| Formula | Space group | Case | Method | Remark | Result | measured |
|---|---|---|---|---|---|---|
| strontium zirconium selenide | Pnma, no. 62 | - | HSEsol | - | formation energy from the elements -1.85 eV/atom | - |
| Mg$_{2}$CdZnS$_{4}$ | Pmn2$_{1}$, no. 31 | (100) slab | r2SCAN meta-GGA | - | E$_{surf}$ 0.56 J m⁻² | - |
| Ti$_{3}$Sn | Pm$\bar{3}$m, no. 221 | - | r²SCAN+rVV10 | - | G-modulus 50 GPa; Young's modulus 130 GPa | - |
| Mo3Zn2N | P4132 | neutral Zn vacancy | r2SCAN meta-GGA | - | net magnetic moment of the vacancy supercell relative to the pristine supercell 0.00 μB | - |
| Dy$_{2}$Pd$_{2}$Ge$_{3}$ | Cmcm, no. 63 | (100) slab | r2SCAN meta-GGA | on (100), with the saddle 0.04 eV below the gas | activation barrier E$_{a}$ for dissociative adsorption of H$_{2}$(g) calculated with the r2SCAN functional 0 eV | - |
| Al$_{2}$GeSe | I$\bar{4}$2d, no. 122 | - | an optimally tuned hybrid with spin-orbit coupling | - | calculated energy gap 1.96 eV | - |
| Fe2CoSn | F-43m | - | r2SCAN meta-GGA | - | density 9.02 g cm⁻³; decomposition energy ΔE$_{d}$ (compound minus competing phases) 201 meV atom⁻¹; cohesive energy (E$_{coh}$) 4.24 eV/atom; density of states at the Fermi level 0.92 per eV per atom | - |
| Mn$_{3}$FeGe$_{2}$ | Amm2, no. 38 | (010) slab, non-spin-polarized | r²SCAN+rVV10 | perhaps lowered by a distortion | E$_{surf}$ 1.78 J m⁻² | - |
| Ge$_{5}$As$_{2}$Te$_{8}$ | P$\bar{3}$m1, no. 164 | - | HSE06 hybrid DFT | - | calculated smallest valence-to-conduction band separation at the same k-point 0.36 eV | - |
| hexagonal Al$_{4}$SiC$_{4}$ | - | - | HSE06 hybrid DFT | - | calculated energy gap 1.05 eV | band gap 2.5 eV (hexagonal wurtzite-type Al4SiC4, phase modulated spectroscopic ellipsometry) |
| Fe$_{3}$CrV$_{4}$O$_{16}$ | C2, no. 5 | - | r²SCAN+U, with faces that a learned potential relaxed and DFT didn't | - | E$_{form}$ of a 5 nm particle from MLFF-relaxed slabs not re-relaxed in DFT -2.057 eV/atom | - |
| BiOS | Cmce | (110) surface | r²SCAN+rVV10 | about 0.4 eV less on a face of like energy | ionization energy (IE) calculated with a semilocal XC functional 4.14 eV; E$_{vac}$ − E$_{CBM}$ (semilocal DFT) 3.51 eV | - |